Simulation summary

At the DFT-PBEsol level, Fe2IrRh3Pt3 (Cm) (remark: not the ground state) shows a density of states within about 0.2 eV of the Fermi level of 1.217 states/eV per atom, a spin polarisation near the Fermi level of 5.37 % and a largest spin moment on one atom of 2.890 μB.

Experimentally, C14H6Br2O2 (P-1) at ambient pressure has a volume of 11.91 Å³/atom (100 K, diffraction). According to HSE06+D3(BJ), C14H6Br2O2 (P-1) (at 8 GPa) (remark: doubtful: the cell isn't fully relaxed) has a volume of 9.0 Å³/atom.

At the HSE06+D3(BJ) level, TaSn3SSe7 (P3m1) (+0.5% biaxial strain in the (0001) plane) shows a density of states within about 0.4 eV of the Fermi level of 0.161 states/eV per atom, an energy relative to the unstrained cell of 0.559 meV/atom and a mean in-plane stress, positive in tension of 0.771 GPa.

When Si (Fd-3m) is measured, the volume is 20.02 Å³/atom (diffraction). According to GFN1-xTB (tight binding), silicon (No. 12) has a volume of 22.9 Å³/atom.

According to DFT-PBEsol, CaLa₃Au₂Si₂ (No. 1) has a formation energy of -0.70 eV/atom.

At the PET-MAD-S 1.6 (machine-learned potential) level, TiSiC₂ (No. 26) shows a bulk modulus of 148 GPa.

At the DFT (r2SCAN) level, Sr6LiMgIn4 (C2/m) (-0.5% uniaxial strain along [100]) shows a volume of 34.2 Å³/atom.

At the DFT-PBEsol level, CoCu3 (Cmmm) (on the lattice of CoPt3) shows a magnetic moment of 0.40 μB/atom.